| compound | space group | system | method | remark | result | expt. |
|---|---|---|---|---|---|---|
| D03 triiron aluminide | - | - | PBEsol+DMFT | - | maximum long-time d-shell magnetic moment in the paramagnetic phase 2.208 μB; maximum instantaneous local moment of a d shell 2.537 μB | - |
| Sn₂GeSe₆ | C2/m | - | r2SCAN+D3(BJ) | - | formation energy per atom -0.3 eV per atom | - |
| W3MoO12 | Pmm2 | Ta substituting for W (site 2 of 2), 1 in 6 | r²SCAN | doubtful | substitution energy E_sub -0.7 eV | - |
| HgS (mercury(II) sulfide) | Pmmn | - | SCAN+rVV10 | doubtful: the gap is so narrow that the bands may be crossed or inverted | calculated lowest direct bandgap 0.048 eV | HgS (P3221): band gap 2.0 eV |
| V2Mo2C3 | C2/m | - | r²SCAN | - | atomic volume 11 A^3/atom | - |
| YMnC₂ (11-20) surface | P6₃/mmc | t_film = 6.7 Å | GGA-PBEsol | - | net magnetization 0.3 μB per atom | - |
| Sc₂Pt₄AlSi₃ | P-4m2 | neutral antisite Sc on the Pt sublattice (ScPt) (site 3 of 3), simulation box of 40 atoms | r²SCAN | - | electronic DOS in a window of about ±0.4 eV centered on the Fermi energy 0.468 states/eV per atom | - |
| Hf₂Nb₂CN₂ (100) surface | Imm2 | t_film = 11.0 Å | r²SCAN | - | mean nearest-neighbour (NN) spacing 2.153 Å; slab thickness d between the centres of the outermost atoms 9.240 Å; shortest interatomic distance d_min 2.067 Å | - |
| ZrRuSi | Cc | neutral antisite Ru on the Si sublattice (RuSi) (next to 6 Ru and 3 Zr), simulation box of 36 atoms | r²SCAN | doubtful: the average over energy may be far from the value at the Fermi level itself, and can even change the other way | electronic DOS in a window of about ±0.4 eV centered on the Fermi energy 0.402 states/eV per atom | - |
| Ce₂In | - | (11-20)-oriented film, ~8 Å thick, outermost Ce replaced by Y | GGA-PBEsol | - | electronic DOS in a window of about ±0.2 eV centered on the Fermi energy 2.580 states/eV per atom; spin polarisation of the electronic states near the Fermi level 31.14 %; maximum local spin moment 0.718 μB | - |
| WNb₆ | C2/m | - | GGA-PBEsol | - | electronic DOS in a window of about ±0.4 eV centered on the Fermi energy 1.197 states/eV per atom | - |
| AgSnCl₃ (0001) surface | R-3 | t_film = 12.0 Å | HSE12s | - | ionization energy 7.5 eV | - |
| ordered Sc₅Sb₁.₅As₁.₅ | P-62m | substitutional P impurity at the As site (PAs), 1/6 substitution | r2SCAN+SOC | doubtful: it includes the strain energy of another functional's geometry | substitution energy E_sub 0.0 eV | - |
| ordered Sb₂Se₁.₅Te₁.₅ | Cm | substitutional As impurity at the Te site (AsTe) (site 2 of 3), 1/9 substitution | HSE06+D3(BJ) | doubtful: it includes the strain energy of another functional's geometry | substitution energy E_sub 0.7 eV | - |
| CaIrO₄ (010) surface | P2₁/c | t_film = 10.3 Å | r2SCAN+D3(BJ)-ATM | - | ionization energy 5.0 eV | - |
| IrRhZn4Si2 | P-6m2 | (11-20) surface, 10.1 Å film | r²SCAN | doubtful: the cell's symmetry or starting geometry may have kept it from a lower structure | E_vac − E_F 4.8 eV | - |
| chalcopyrite copper aluminium ditelluride | - | - | PBE0-1/3 | - | calculated largest energy gap near the Fermi level 3.423 eV; calculated ε(lowest unoccupied) − ε(highest occupied) 3.423 eV | band gap 2.06 eV |
| MgHgSn₂As₄ | I-4 | substitutional Pb impurity at the Sn site (PbSn) (site 1 of 2), 1/8 substitution | MN15 | - | calculated largest energy gap near the Fermi level 1.164 eV; calculated ε(lowest unoccupied) − ε(highest occupied) 1.164 eV | - |
| CuRh₂Sn₂ | Pmma | neutral Rh vacancy defect (VRh) (10-fold site), simulation box of 30 atoms | GGA-PBEsol | - | electronic DOS in a window of about ±0.4 eV centered on the Fermi energy 0.474 states/eV per atom | - |
| YbCu₄Al₈ | Immm | - | OFR2 | - | electronic DOS in a window of about ±0.4 eV centered on the Fermi energy 0.230 states/eV per atom | - |
| Ag₂SiTe₃ | Cm | substitutional Hg impurity at the Ag site (HgAg), 1/12 substitution | r²SCAN | doubtful | substitution energy E_sub 0.7 eV | - |
| Cs₂LiMnH₆ | P-3 | - | AM05 | - | maximum local spin moment 2.039 μB | - |
| SnGe₄S₂Se₃ | R3m | - | r²SCAN | doubtful: it includes the strain energy of another functional's geometry | formation energy per atom -0.2 eV per atom | - |
| Pt₅Sn (100) surface | Cmmm | t_film = 10.0 Å | r²SCAN | - | E_vac − E_F 5.2 eV | - |